At the PBEsol level, rock-salt PbTe (Fm-3m) shows a lattice parameter a of 6.442 Å. As measured, it has a = 6.462 Å (cubic, 299 K).

According to r2SCAN, Ti2GaN (P63/mmc) has a lattice parameter a of 2.997 Å and a lattice constant c of 13.261 Å. As measured, it has a = 3.004 Å (hexagonal).

According to LDA, layered perovskite lanthanum dititanate (P21) has a lattice parameter a of 7.696 Å, a b of 5.459 Å, a lattice constant c of 12.843 Å and an interaxial angle β of 98.64 deg. In the lab, it shows a = 7.809, b = 5.546, c = 13.014 Å (powder diffraction, on the paper's own axes).

At the optB88-vdW level, B1 lead sulphide shows a lattice parameter a of 5.994 Å. Measurements on PbS (Fm-3m) find a = 5.936 Å (galena).

According to revPBE, AlVTe2O8 (P21/c) (remark: it relaxed far from the starting structure) has a lattice parameter a of 9.571 Å, a b of 4.952 Å, a lattice constant c of 18.055 Å and an interaxial angle β of 110.84 deg. Experimentally, it has a = 7.935 Å (298 K, X-ray diffraction, on the paper's own axes).

At the PBE0 level, K2AgIn3Se6 (C2/c) shows a lattice parameter a of 11.853 Å, a b of 11.825 Å, a lattice constant c of 21.468 Å and an interaxial angle β of 98.22 deg.

At the LDA level, Rb3Nb2AsSe11 (Cc) shows a lattice parameter a of 14.704 Å, a b of 12.927 Å, a lattice constant c of 9.727 Å and an interaxial angle β of 99.50 deg.

According to r²SCAN+D3, Ti5Ge3 (P63/mcm) has a lattice parameter a of 7.505 Å and a lattice constant c of 5.155 Å. In the lab, Ti5Ge3 (P63/mcm) shows a = 7.54, c = 5.22 Å (D8_8).

According to AM05, CsCdInTe3 (C2/c) has a lattice parameter a of 12.684 Å, a b of 12.686 Å, a lattice constant c of 24.620 Å and an interaxial angle β of 97.41 deg.

At the BEEF-vdW level, α-spodumene (LiAlSi2O6) shows a lattice parameter a of 9.647 Å, a b of 8.465 Å, a lattice constant c of 5.272 Å and an interaxial angle β of 110.81 deg. Experimentally, it has a = 9.466, b = 8.394, c = 5.22 Å (295 K, synchrotron powder XRD, on the paper's own axes).

At the r²SCANh level, CsSc(SeO3)2 (Pnma) shows a lattice parameter a of 17.589 Å, a b of 5.617 Å and a lattice constant c of 7.013 Å. In experiments on it, a = 17.48, b = 5.604, c = 6.992 Å (298 K, diffraction, on the paper's own axes).

At the rev-vdW-DF2 level, L12-ordered CrPt3 shows a lattice parameter a of 3.893 Å. In the lab, it shows a = 3.874 Å (quoted Cr-Cr distance along the cube edge).

According to r²SCAN0, Cs2AgF4 (Cmce) has a lattice parameter a of 14.189 Å, a b of 6.453 Å and a lattice constant c of 6.453 Å.

According to vdW-DF2, spinel CdIn2O4 (Fd-3m) has a lattice parameter a of 9.479 Å. When it is measured, a = 9.167 Å (spinel).

According to rVV10, B33 HfPt (Cmcm) has a lattice parameter a of 3.419 Å, a b of 10.424 Å and a lattice constant c of 4.351 Å.

According to BEEF-vdW, HfAu3 (Pmmn) has a lattice parameter a of 4.879 Å, a b of 6.157 Å and a lattice constant c of 4.992 Å.

According to RPBE, Ca3Cr2Si3O12 (Ia-3d) has a lattice parameter a of 12.240 Å. As measured, it has a = 11.95 Å (uvarovite (garnet, S1_4)).

At the HSEsol level, wolframite nickel tungsten oxide shows a lattice parameter a of 4.560 Å, a b of 5.615 Å, a lattice constant c of 4.861 Å and an interaxial angle β of 89.86 deg. Experiment gives NiWO4 (P2/c) a = 4.599, c = 4.907 Å (monoclinic wolframite, diffraction, on the paper's own axes).

According to BEEF-vdW, Ba (Im-3m) has a lattice parameter a of 4.998 Å. Measurements on Ba (Im-3m) find a = 5.01 Å (bcc, 298 K).

According to HSEsol, orthorhombic silicon monophosphide (Cmc21) has a lattice parameter a of 3.495 Å, a b of 20.369 Å and a lattice constant c of 14.022 Å. As measured, it has a = 3.526, b = 20.563, c = 13.666 Å (293 K, diffraction, on the paper's own axes).

At the r²SCAN+rVV10 level, Ba2SmInSe5 (Cmc21) shows a lattice parameter a of 4.302 Å, a b of 18.905 Å and a lattice constant c of 13.325 Å. Experimentally, it has a = 4.287, b = 18.805, c = 13.25 Å (153 K, diffraction, on the paper's own axes).

According to revPBE+D3, FeOCl (iron(III) oxychloride) (Pmmn) (remark: D3 may have made this false) has a lattice parameter a of 3.368 Å, a b of 3.679 Å and a lattice constant c of 7.904 Å. Experimentally, it has a = 3.302, b = 3.78, c = 7.917 Å (diffraction, on the paper's own axes).

According to revPBE+D3, Heusler Pd2TiSn (Fm-3m) has a lattice parameter a of 6.343 Å. Measurements on Pd2TiSn (Fm-3m) find a = 6.335 Å (cubic MnCu2Al-type full Heusler, 300 K, powder XRD).

According to r2SCAN, double perovskite tricalcium tungstate has a lattice parameter a of 5.524 Å, a b of 5.811 Å, a lattice constant c of 9.689 Å and an interaxial angle β of 124.46 deg. Experiment gives it a = 5.54, b = 5.79 Å (powder XRD, on the paper's own axes).